First-principles data

## cubic perovskite SrCoO3 [Pm-3m, No. 221], -0.8% biaxial strain in the (001) plane
HSE06 results
magnetic moment: 0.41 μB/atom
lab value: SrCoO3 (Pm-3m): net moment 0.5 μB/atom (on a bulk sample)

## tetragonal EuRu2GaAs [I4mm, No. 107], +1.5% biaxial strain in the (001) plane
PBE results
remark: doubtful
density of states within about 0.2 eV of the Fermi energy: 1.145 states/eV per atom
near-EF spin polarization: 59.94 %